At the WC level, a neutral V_{N} center in δ′-dititanium nitride in #141 (30 atoms/cell) shows a density of states N(E) averaged over approximately E_F ± 0.4 eV of 0.578 states/eV per atom.
According to DFT-r2SCAN, a neutral Pt_{Sb} center in C1b MnPtSb (24 atoms/cell) has an average outward displacement of the defect's nearest neighbors of 0.047 Å and a largest host-atom relaxation distance of 0.090 Å.
According to HSE06@PBE, the (10-10) surface of wurtzite ZnTe in P63mc (3.7 Å film) has a computed energy band gap of 3.08 eV. In experiments on ZnTe (P63mc), the band gap is 2.3 eV (nanostructure, micro-photoluminescence of single nanowires at room temperature).
At the DFT-PBE level, a Ge_{Si} center in AlTaCSi in #160 (1 in every 7 substituted) shows a density of states N(E) averaged over approximately E_F ± 0.4 eV of 0.284 states/eV per atom.
At the DFT-PBE level, MgZnGe2Sb4 in I-4 shows a computed ε(lowest unoccupied) − ε(highest occupied) of 0.000 eV.
According to DFT (LDA), Li substituting for Hg in PbHgSTe in R3m (1 in 8) has a computed ε(lowest unoccupied) − ε(highest occupied) of 0.000 eV.
At the DFT-PBEsol level, an Al₂PSb(11-20) slab in #160 (t_film = 8.2 Å) shows a mean distance to the closest neighbouring atom of 2.427 Å, a distance between the top and bottom atomic planes of the slab of 7.292 Å and a shortest interatomic distance of 2.337 Å.
At the DFT-PBE level, a zirconium mononitride(10-10) slab in #194 (t_film = 5.5 Å) shows a workfunction of 3.45 eV. Experiment gives ZrN (Fm-3m) a work function of 3.9 eV.
At the DFT (LDA) level, a sheet of In2SeS in R3m (2 layers) (remark: doubtful) shows an E_vac − E_CBM of 5.25 eV.
At the DFT-PBE level, lanthanum diantimonide in #64 shows an E_form of -0.87 eV/atom. Experimentally, it has a formation enthalpy of -276 kJ/mol (300 K, direct-reaction isoperibol calorimetry).
According to AM05, a Hf_{V} center in LuVS₄ in #141 (1 in every 6 substituted) (remark: doubtful: it includes the strain energy of another functional's geometry) has a ΔE_sub of -0.40 eV.
At the DFT-r2SCAN level, Pb substituting for In in Heusler ScCu2In in Fm-3m (1 in 8) shows a lattice parameter a of 6.385 Å, an average distance from the dopant site to its 8 nearest neighbors of 2.831 Å and a volumetric strain based on volume per atom of 0.784 %.
According to DFT-PBE, Al₃As₂Sb in #8 has a lattice parameter a of 7.219 Å, a b of 12.51 Å and a cell length c of 4.172 Å.
According to DFT-PBE, a (001) film of NiS (about 14 Å thick, with Te for the outermost S) has a workfunction of 4.04 eV.
At the DFT-PBEsol level, a Ga₂InAsSb₂(11-20) slab in #156 (t_film = 8.6 Å) shows a mean distance to the closest neighbouring atom of 2.585 Å, a distance between the top and bottom atomic planes of the slab of 7.682 Å and a shortest interatomic distance of 2.451 Å.
At the DFT (LDA) level, a Zn₂STe(11-20) slab in #156 (t_film = 8.1 Å) (remark: doubtful: it includes the strain energy of another functional's geometry) shows a γ_surf of 0.30 J/m^2.